| Crystal | Symmetry | Case | Functional | Result | expt. |
|---|---|---|---|---|---|
| cubic TiH2 | - | at a pressure of 4.5 GPa | r2SCAN | a 4.367 Å; ρ 3.977 g/cc; mean distance to the closest neighbouring atom 1.891 Å; min. Ti–1NN distance 1.891 Å; distance from titanium to the furthest atom in its first coordination sphere 1.891 Å; relative change in volume ΔV/V_0 -2.828 % | TiH2 (fcc, Fm-3m) at ambient pressure: a = 4.44 Å (made by self-propagating combustion synthesis, X-ray diffraction), density 3.75 g/cm³ |
| WMoSi4 | No. 65 | - | PBEsol | a 4.521 Å; b 7.818 Å; c 4.521 Å; ρ 8.151 g/cc; mean distance to the closest neighbouring atom 2.590 Å | - |
| B2NP | P-4m2 | +4.5% uniaxial strain along [001] | r2SCAN | a 2.880 Å; c 4.322 Å; ρ 3.085 g/cc; mean distance to the closest neighbouring atom 1.753 Å; min. P–1NN distance 1.912 Å; distance from phosphorus to the furthest atom in its first coordination sphere 1.912 Å | - |
| B1 YBi | - | - | PBEsol | a 6.237 Å; ρ 8.156 g/cc; mean distance to the closest neighbouring atom 3.118 Å; average distance d_avg from Bi to the 6 nearest atoms 3.118 Å | a = 6.256 Å (NaCl type) |
| fluorite-type SrCl2 | Fm-3m | - | PBEsol | a 6.914 Å; ρ 3.185 g/cc; mean distance to the closest neighbouring atom 2.994 Å | a = 7 Å (cubic), density 3.094 g/cm³ |
| B2PSb | No. 115 | at a pressure of 6 GPa | PBEsol | a 3.384 Å; c 4.854 Å; ρ 5.209 g/cc; mean distance to the closest neighbouring atom 2.035 Å; min. Sb–1NN distance 2.190 Å; distance from antimony to the furthest atom in its first coordination sphere 2.190 Å | - |
| alpha-Mg3Sb2 | - | - | PBEsol | a 4.554 Å; c 7.187 Å; ρ 4.070 g/cc; mean distance to the closest neighbouring atom 2.877 Å | a = 4.582, c = 7.244 Å (hexagonal), density 4.088 g/cm³ (298 K) |
| Ga2AlAs2Sb | No. 119 | - | PBEsol | a 4.123 Å; c 17.41 Å; ρ 4.916 g/cc; mean distance to the closest neighbouring atom 2.501 Å | - |
| ZnSiN2 | R3m | +4.5% biaxial strain in the (11-20) plane | PBEsol | a 3.143 Å; c 16.17 Å; ρ 4.530 g/cc; mean distance to the closest neighbouring atom 1.795 Å; min. N–1NN distance 1.676 Å; distance from nitrogen to the furthest atom in its first coordination sphere 2.248 Å | - |
| W2CSi | Pmm2 | - | r2SCAN | a 2.838 Å; b 3.007 Å; c 6.128 Å; ρ 12.95 g/cc; mean distance to the closest neighbouring atom 2.282 Å | - |
| TaNbMoP3 | No. 156 | - | PBEsol | a 3.260 Å; c 9.805 Å; ρ 8.517 g/cc; mean distance to the closest neighbouring atom 2.482 Å | - |
| zinc-blende BAs | - | under uniaxial strain of +4.5% in the [111] direction | PBEsol | a 4.829 Å; ρ 5.065 g/cc; mean distance to the closest neighbouring atom 2.075 Å; min. B–1NN distance 2.075 Å; distance from boron to the furthest atom in its first coordination sphere 2.139 Å; mean transverse strain ε_trans -0.385 % | unstrained BAs (F-43m): a = 4.777 Å, density 5.22 g/cm³ |
| SrZn2Sb2 | No. 164 | - | r2SCAN | a 4.507 Å; c 7.736 Å; ρ 5.635 g/cc; mean distance to the closest neighbouring atom 2.832 Å; min. Sr–1NN distance 3.346 Å; distance from strontium to the furthest atom in its first coordination sphere 3.346 Å | a = 4.5, c = 7.716 Å (diffraction) |
| RuIrAgCu | P3m1 | - | PBEsol | a 2.704 Å; c 8.828 Å; ρ 13.80 g/cc; mean distance to the closest neighbouring atom 2.627 Å | - |
| RhCuAl2 | No. 225 | - | PBEsol | a 5.942 Å; ρ 6.978 g/cc; mean distance to the closest neighbouring atom 2.573 Å | - |
| AlB2-type HfB2 | P6/mmm | - | PBEsol | a 3.128 Å; c 3.446 Å; ρ 11.38 g/cc; mean distance to the closest neighbouring atom 2.036 Å; average distance d_avg from Hf to the 12 nearest atoms 2.496 Å | a = 3.141 Å (hexagonal), density 11.1 g/cm³ |
| L12 Ni3Si | - | under uniaxial strain of -0.8% in the [111] direction | PBEsol | a 3.456 Å; ρ 8.210 g/cc; mean distance to the closest neighbouring atom 2.436 Å; min. Ni–1NN distance 2.436 Å; distance from nickel to the furthest atom in its first coordination sphere 2.452 Å; mean transverse strain ε_trans 0.201 % | unstrained Ni3Si (Cu3Au type, Pm-3m): a = 3.504 Å; unstrained Ni3Si (cubic, Pm-3m): density 7.9 g/cm³ |
| 2H-CuGaO2 | P63/mmc | - | PBEsol | a 2.974 Å; c 11.43 Å; ρ 6.270 g/cc; mean distance to the closest neighbouring atom 1.882 Å | CuGaO2 (R-3m): density 6.034 g/cm³ (X-ray) |
| rock-salt RbBr | No. 225 | at a pressure of 1.5 GPa | PBEsol | a 6.654 Å; ρ 3.729 g/cc; mean distance to the closest neighbouring atom 3.327 Å; min. Br–1NN distance 3.327 Å; distance from bromine to the furthest atom in its first coordination sphere 3.327 Å; relative change in volume ΔV/V_0 -8.251 % | RbBr (Fm-3m) at ambient pressure: density 3.364 g/cm³ (single crystal, 260 K); RbBr (NaCl structure, Fm-3m) at ambient pressure: a = 6.854 Å |
| GaAlAs2 | No. 156 | - | PBEsol | a 4.011 Å; c 6.600 Å; ρ 4.452 g/cc; mean distance to the closest neighbouring atom 2.460 Å; min. Ga–1NN distance 2.464 Å; distance from gallium to the furthest atom in its first coordination sphere 2.471 Å | - |
| TiMoN | No. 109 | - | PBEsol | a 4.187 Å; c 8.088 Å; ρ 7.393 g/cc; mean distance to the closest neighbouring atom 2.036 Å | - |
| rhombohedral Al4C3 | - | - | PBEsol | a 3.337 Å; c 24.98 Å; ρ 2.976 g/cc; mean distance to the closest neighbouring atom 1.965 Å | a = 3.33, c = 24.89 Å (9R, X-ray diffraction), density 2.95 g/cm³ (D71) |
| cubic CdF2 | - | at a pressure of 12 GPa | PBEsol | a 5.240 Å; ρ 6.943 g/cc; mean distance to the closest neighbouring atom 2.269 Å; min. Cd–1NN distance 2.269 Å; distance from cadmium to the furthest atom in its first coordination sphere 2.269 Å; relative change in volume ΔV/V_0 -8.418 % | CdF2 (Fm-3m) at ambient pressure: density 6.33 g/cm³ (298 K); CdF2 (cubic, Fm-3m) at ambient pressure: a = 5.388 Å |
| MgAg2In | Fm-3m | - | PBEsol | a 6.641 Å; ρ 8.049 g/cc; mean distance to the closest neighbouring atom 2.875 Å | - |